Simulation summary

DFT (PBEsol) predicts that Mg2Cd2SeTe3 (space group Fmm2) ((001) biaxial strain, ε = +0.8%) has a calculated min. direct gap of 1.338 eV. SCAN gives Cs2FCl (space group R-3m) a calculated min. direct gap of 5.572 eV. PBE0 predicts that AlSc2N3 (space group P-3m1) has a calculated min. direct gap of 3.796 eV. DFT-LDA gives CaAg2GeO4 (space group I-42m) (uniaxial strain ∥ [100]: +1.6%) a calculated min. direct gap of 0.320 eV. GLLB-SC predicts that ordered Hf0.5Ti0.5O2 (space group Pc) (uniaxial strain ∥ [100]: -1%) has a calculated min. direct gap of 5.144 eV. DFT (PBE) predicts that MgSiAs2 (space group Pna21) has a calculated min. direct gap of 1.498 eV. When MgSiAs2 (I-42d) is measured, the optical gap is 1.83 eV (at an unstated temperature). DFT-LDA gives ordered Cd0.5Zn0.5Se (space group P3m1) a calculated min. direct gap of 0.481 eV. When Cd0.5Zn0.5Se (alloy, F-43m) is measured, the band gap is 2.1 eV (experimental value quoted from Adachi's 2009 compilation). GLLB-SC predicts that monoclinic NaOH (space group P21/m) (+1.6% uniaxial strain along [001]) has a calculated min. direct gap of 6.839 eV. r2SCAN+D4 predicts that BiSb3Se3Te3 (space group R3m) ((001) biaxial strain, ε = +2.4%) (remark: doubtful: the gap is so narrow that the bands may be crossed or inverted) has a calculated min. direct gap of 0.089 eV. GW (G0W0@PBE) predicts that ordered W0.5Mo0.5O3 (space group Amm2) has a calculated min. direct gap of 2.418 eV. DFT (PBEsol) predicts that zincblende AlP ((110) biaxial strain, ε = -3%) has a calculated min. direct gap of 3.052 eV. Measurements on unstrained AlP (zincblende, F-43m) find a smallest direct gap of 3.63 eV (at zone centre, extrapolated to 0 K). GW (G0W0@PBE) gives ZrO2 (space group P42/nmc) (+3.6% uniaxial strain along [110], other dimensions held) a calculated min. direct gap of 5.258 eV. In the lab, ZrO2 (tetragonal, P42/nmc) shows a smallest direct gap of 5.87 eV (film, nanostructure, 5 nm layers in Al2O3 nanolaminate, Al2O3 absorption subtracted, optical transmission and reflection).